DFT results

At the r2SCAN+D4 with independent particles and r2SCAN+D4's gap, at long wavelengths level, zinc diarsenide [#33] shows a long-wave birefringence by independent particles of 0.078 and a long-wave refractive index by independent particles of 3.33. According to r2SCAN with independent particles and HSE06's gap, at 589 nm, KAsP2O8 [P-3] has a birefringence at 589 nm, if that lies below the direct gap of 0.053 and a refractive index at 589 nm, if that lies below the direct gap of 1.65. At the r²SCAN level, zirconium monoboride [#63] shows a density of 6.26 g/cm³, an energy above competing phases of 68 meV/atom, a cohesive energy of 6.67 eV/atom and a states at Fermi level of 0.57 per eV per atom. As measured, ZrB (NaCl type, Fm-3m) has a density of 6.7 g/cm³ (from X-rays). At the HSE level, KLiSe [#129] shows a calculated least direct gap of 3.64 eV. According to r2SCAN+rVV10, Ba2SrSbN [Cmcm] has a cooling rate of a hot electron by polar phonons of 2.698 eV/ps, a time between a hot electron's emissions of polar phonons of 9.4 fs, a mass of a hot electron of 0.535 mₑ, a cooling rate of a hot hole by polar phonons of 2.213 eV/ps, a time between a hot hole's emissions of polar phonons of 11.4 fs and a mass of a hot hole of 0.382 mₑ. At the r²SCAN level, B2CoNb2 [#127] shows a largest atomic moment of 1.70 μB, a magnetisation of 0.42 T, a size of the spin polarisation at Fermi level of 6 % and a lead of parallel spins over the best other order of 17.5 meV per magnetic atom. According to HSE, Pr4Sc3Rh5O18 [P21] (remark: 4f levels left out) has a calculated band gap of 2.57 eV. According to HSE, sulvanite Cu3S4V [#215] has a calculated band gap of 2.04 eV. Experiment gives it a band gap of 1.55 eV (powder, optical spectroscopy). According to HSE, B2Be2O3 [#141] has a calculated least direct gap of 0.58 eV. According to r2SCAN with independent particles and HSE06's gap, where absorption reaches 1 per μm, Ti2SnO5 [P21/c] (remark: by direct transitions alone, 0.30 eV above the indirect gap) has a photon energy at which absorption reaches 1 per μm of 3.14 eV. According to r²SCAN, AgLaO2 [#166] has a volume of 15.7 Å³/atom. At the r2SCAN+rVV10 level, AcGeSb [Cmcm] shows a net magnetic moment of 0.00 μB/atom. At the r²SCAN level, beta-lithium orthophosphate shows an electronic permittivity of 2.44, a lowest optical vibration at Γ of 164 cm⁻¹ and a highest vibration at Γ, with the longitudinal shift of 1138 cm⁻¹. At the r²SCAN level, H2PdRh2 [#119] shows a formation energy of 0.03 eV/atom. According to PET-MAD, CaF6Sn [#148] (temperature: 800) has a mean linear thermal expansion from 300 K to 800 K in dynamics under a universal potential of 28.7 10⁻⁶/K. According to r²SCAN, GaIr2Zn [#225] has a net magnetic moment of 0.00 μB/atom. According to r²SCAN, CaLi2Se4Zr [#5] has a net magnetic moment of 0.00 μB/atom. According to r²SCAN, vanadium dioxide fluoride [#1] has a density of 3.40 g/cm³ and a cohesive energy of 5.45 eV/atom. At the r²SCAN level, CuZn2GaS4 [P-42m] (temperature: 300) shows a lattice thermal conductivity in its best direction at 300 K by the Boltzmann equation in r2SCAN of 16.38 W/(m K), a mean lattice thermal conductivity with one isotope of each element at 300 K by the Boltzmann equation in r2SCAN of 16.31 W/(m K), a share of the heat-carrying phonons' scattering that is by four-phonon collisions at 300 K by the Boltzmann equation in r2SCAN of 14 % and a free path beyond which half of the heat is carried at 300 K by the Boltzmann equation in r2SCAN of 239.8 nm. At the r²SCAN level, AsF2Mn2SbSr2 [#99] (remark: or more) shows a hole mass in the heaviest direction of 50 mₑ. According to HSE, strontium dinitrate [#205] has a calculated least direct gap of 5.87 eV. At the r²SCAN level, AcPd [Cmcm] shows a calculated band gap of 0.00 eV. At the GGA-PBE level, NaCaPt2P2 [Imm2] shows a formation energy of -0.85 eV/atom. According to HSE, CaBe2N2 [I4/mcm] has a calculated band gap of 3.68 eV.